Calculated properties

SrLa2Te2F4 (space group I4/mmm, tetragonal), +1% uniaxial strain along [001] | hybrid DFT (HSE06) | average volume per atom: 21.2 A^3/atom
Ti3Sn (space group Pm-3m) | DFT (r2SCAN) (remark: doubtful) | Fermi velocity averaged over the Fermi surface: 1.896 10⁵ m/s
wurtz-stannite Ag2HgGeS4 (space group Pmn21) | DFT (r2SCAN) | crystallographic density Dx: 5.541 g/cm^3 | average nearest-neighbor distance ⟨dNN⟩: 2.341 Å | unit cell dimension a: 7.814 Å | cell parameter along the b axis: 7.084 Å | c lattice constant: 6.683 Å | average distance from the S site to its 4 nearest neighbors: 2.478 Å; vs observed: a = 8.025, b = 6.868, c = 6.596 Å (on the paper's own axes); Ag2HgGeS4 (orthorhombic): density 5.629 g/cm³ (calculated from X-ray cell)
POCl3 (space group Pmn21) | rev-vdW-DF2 | conduction-band effective mass: 1.21 m_e
ilmenite-type CuVO3 (space group R-3), +4.5% uniaxial strain along [0001] | r2SCANh | theoretical band gap: 1.29 eV
Nd2InNO3 (space group I4mm, tetragonal) | DFT-PBEsol | ΔHf: -2.12 eV per atom
21R-silicon carbide (space group R3m, rhombohedral), -3% uniaxial strain along [1-100] | DFT-PBEsol | average volume per atom: 10.1 A^3/atom; vs observed: unstrained SiC (P3m1): volume 10.34 Å³/atom (diffraction)
Y6C2N (space group C2/m, monoclinic), +3% biaxial strain in the (010) plane | DFT-PBEsol | theoretical band gap: 0.00 eV